First-principles data

K2CuGa3Se6 in C2/c by BEEF-vdW → atomic volume 28 Å³ per atom; vs expt.: volume = 26.18 Å³/atom (293 K, diffraction)
tongbaite (Cr3C2) by DFT-PBEsol → atomic volume 8 Å³ per atom; vs expt.: volume = 8.98 Å³/atom (diffraction)
La5Ge3 in P63/mcm by B3LYP → atomic volume 32 Å³ per atom
Li2SiO3 in Cmc21 by PBE0 → atomic volume 10 Å³ per atom; vs expt.: volume = 9.83 Å³/atom (298 K, diffraction)
Gd3Ga5O12 in Ia-3d by BEEF-vdW → atomic volume 12 Å³ per atom; vs expt.: volume = 11.87 Å³/atom (diffraction)
Tl4Ta2S11 in P-1 by DFT-HSE06 → atomic volume 28 Å³ per atom; vs expt.: volume = 25.74 Å³/atom (diffraction)
brown phase BaNd2CuO5 by DFT-HSE06 → atomic volume 15 Å³ per atom; vs expt.: volume = 14.52 Å³/atom (diffraction)
hauerite (MnS2) by HSE06+D3 (remark: D3 may have made this false) → atomic volume 18 Å³ per atom; vs expt.: volume = 18.76 Å³/atom (diffraction)
delafossite LaCuO2 by r2SCAN+D3 → atomic volume 18 Å³ per atom; vs expt.: volume = 18.10 Å³/atom (diffraction)
Sr(OH)2 in Pnma by PBE+D3 → atomic volume 12 Å³ per atom
tetragonal BiOBr by vdW-DF2 → atomic volume 24 Å³ per atom; vs expt.: volume = 20.64 Å³/atom (diffraction)
ilmenite NiTiO3 in R-3 by PET-OMATPES (a learned potential that was trained on r2SCAN), at its own relaxed structure and not DFT's → atomic volume 10 Å³ per atom; vs expt.: volume = 10.11 Å³/atom (diffraction)
rock-salt ThN in Fm-3m by HSEsol → atomic volume 17 Å³ per atom; vs expt.: volume = 17.01 Å³/atom (diffraction)
AlTi4N3 in P63/mmc by PBE+D3 → atomic volume 11 Å³ per atom; vs expt.: volume = 11.33 Å³/atom (diffraction)
orthorhombic SnSe in Pnma by r2SCAN+D4 → atomic volume 28 Å³ per atom; vs expt.: SnSe (Fm-3m): volume = 27.27 Å³/atom (diffraction)
BiO(IO3) in Pca21 by LAK → atomic volume 16 Å³ per atom; vs expt.: volume = 14.96 Å³/atom (296 K, diffraction)
AuCl3 in P21/c by r2SCAN+D3 → atomic volume 26 Å³ per atom; vs expt.: volume = 26.81 Å³/atom (diffraction)
CsSmCdSe3 in Cmcm by B3LYP → atomic volume 35 Å³ per atom; vs expt.: volume = 31.66 Å³/atom (153 K, diffraction)
monoclinic CuF2 by BLYP → atomic volume 13 Å³ per atom; vs expt.: volume = 11.45 Å³/atom (diffraction)
SrHI3O9 in P21/c by DFT-r2SCAN → atomic volume 15 Å³ per atom
TeCl4 in C2/c by PET-OMat (a learned potential that was trained on PBE), at its own relaxed structure and not DFT's → atomic volume 38 Å³ per atom; vs expt.: volume = 30.23 Å³/atom (diffraction)
monoclinic B2S3 in P21/c by PET-MAD (a learned potential that was trained on r2SCAN), at its own relaxed structure and not DFT's → atomic volume 21 Å³ per atom; vs expt.: volume = 20.04 Å³/atom (diffraction)
ErCl3 in C2/m by r2SCAN0 → atomic volume 31 Å³ per atom
CuAs2O4 in P42/mbc by BLYP (remark: it relaxed far from the starting structure) → atomic volume 20 Å³ per atom; vs expt.: volume = 14.69 Å³/atom (diffraction)